With revTPSS, we obtain for ordered Sn₀.₁₂₅Si₀.₈₇₅C in No. 160 (+1.2% shear strain between [0001] and [1-100]) (remark: doubtful) an electron effective mass m* of 0.45 mₑ. With PET-OMAD-S (machine-learned potential), we obtain for Ca3NiReSe7 in I4mm (at 3 GPa) an average volume per atom of 21.3 Å³/atom. With LDA, we obtain for hcp Co in P63/mmc (+3.6% biaxial strain in the (0001) plane) a total magnetic moment per atom of 1.56 Bohr magnetons per atom. When unstrained Co (P63/mmc) is measured, the saturation moment per atom is 1.72 μB (single crystal, Magnetization curves down to 2.4 K). Calculations on ordered In₀.₅Ga₀.₅Te in No. 123 with PBEsol yield a compression modulus of 52 GPa. With PET-MAD-S 1.6 (machine-learned potential), we obtain for AlCuAs₂P₂ in No. 5 an average volume per atom of 19.2 Å³/atom. Calculations on HgTlCl₃ in No. 221 with PET-MAD-S 1.6 (machine-learned potential) yield a lowest optical phonon frequency at Γ (imaginary shown as negative) of -38.51 cm-1. Calculations on Fe3CoP4O16 in Pm with r2SCAN yield a total magnetic moment per atom of 0.04 Bohr magnetons per atom. With PBE, we obtain for γ′-Fe₄N (spins alternating (111) planes) a total magnetic moment per atom of 0.00 Bohr magnetons per atom. Experimentally, Fe4N (Pm-3m) has a saturation moment per atom of 1.8 μB (approximate, magnetometer). With MACE-MPA-0+D3(BJ) (machine-learned potential), we obtain for Ti₂ScKO₆ in No. 123 a lowest optical phonon frequency at Γ (imaginary shown as negative) of -263.6 cm-1. With PBEsol, we obtain for RuTiBa₂O₆ in No. 123 (on the lattice of Sr2TiRuO6) (remark: doubtful) a spin polarization around the Fermi energy of 11.83 % and a maximum site-projected spin moment of 0.242 Bohr magnetons. Calculations on ordered W₀.₅Mo₀.₅Al₅ in No. 149 (at 8 GPa) with PBE yield an average volume per atom of 14.6 Å³/atom. With PBEsol, we obtain for Sb₂O₅ in No. 14 (+0.8% biaxial strain in the (100) plane) a strain-induced change in total energy of 1.320 meV/atom and an average in-plane stress (tensile positive) of 2.251 GPa. Calculations on Ge₂N₂O in No. 36 with PET-OMat-S (machine-learned potential) yield an average volume per atom of 14.3 Å³/atom. When it is measured, the volume is 13.68 Å³/atom (diffraction). With PBEsol, we obtain for InGa2Al2As5 in I-4m2 (+1% biaxial strain in the (001) plane) an out-of-plane strain ε⊥ for the (001) orientation of -1.002 %. With PBE, we obtain for CoPtO₂ in No. 166 a mean Fermi velocity ⟨vF⟩ of 5.953 10⁵ m/s. Calculations on Co₃IrGeSi₃ in No. 146 (at 2.5 GPa) with PBEsol (remark: without LO-TO splitting) yield a highest phonon wavenumber at q = 0 (without LO–TO splitting) of 417 cm-1. Calculations on CsCl-type SiRu in Pm-3m (at 3 GPa) with SevenNet-0 (machine-learned potential) yield an average volume per atom of 12.6 Å³/atom. Calculations on GeSi₂N₄ in No. 6 (+3% biaxial strain in the (001) plane, other dimensions held) with GFN1-xTB (tight binding) yield a hole effective mass (harmonic mean over directions) of 1.934 mₑ, a strain-induced change in total energy of 23.68 meV/atom and an average in-plane stress (tensile positive) of 10.21 GPa. Calculations on ordered Ga₁.₅Al₀.₅AsBi in No. 8 (on the lattice of Ga3AlAs2Sb2) with PBEsol yield a mean distance to the closest neighbouring atom of 2.488 Å and a mean Bi-site bond distance (CN = 4) of 2.667 Å. Calculations on a 2D form of ordered W₀.₅Mo₀.₅S₂ with PBE yield a theoretical smallest valence-to-conduction band gap at the same k-point of 1.716 eV. With SevenNet-0+D3(BJ) (machine-learned potential), we obtain for Bi2GaTlO6 in P-6m2 a compression modulus of 130 GPa. With LDA, we obtain for TaZr in No. 164 a theoretical band gap Eg of 0.00 eV. Calculations on In₂Sr₄PN in No. 38 (+1% uniaxial strain along [100]) with PBE yield an average volume per atom of 30.7 Å³/atom. Calculations on AgCo in No. 43 with PBEsol (remark: doubtful: it includes the strain energy of another functional's geometry) yield a ΔHf of 0.45 eV per atom.